Simulation summary

At the PET-OMAD-S (machine-learned potential) level, NiAs-type TiS (uniaxial [0001] strain of +1%) shows an atomic volume of 14.3 A^3/atom. In experiments on unstrained TiS (P63/mmc), the volume is 15.18 Å³/atom (diffraction).
At the MACE-MPA-0 (machine-learned potential) level, InAl7N8 (P4/mmm) shows an atomic volume of 9.1 A^3/atom.
At the r2SCAN level, CsCl-type MgEr (remark: doubtful) shows an atomic volume of 27.2 A^3/atom. Experiment gives it a volume of 26.54 Å³/atom (diffraction).
According to MACE-MPA-0+D3(BJ) (machine-learned potential), YScAl2O6 (I-42m) has an atomic volume of 9.7 A^3/atom.
At the r2SCAN level, InSbSe3 (R3m) (pressurized to 8 GPa) shows an atomic volume of 22.6 A^3/atom.
At the PBEsol level, MnCoPt4Al2 (R-3m) (pressurized to 5 GPa) shows an atomic volume of 13.6 A^3/atom.
At the MACE-MPA-0 (machine-learned potential) level, CdHgTe2 (P4/mmm) shows an atomic volume of 29.4 A^3/atom.
At the PBEsol level, RuNi2Si6 (P-3m1) shows an atomic volume of 13.6 A^3/atom.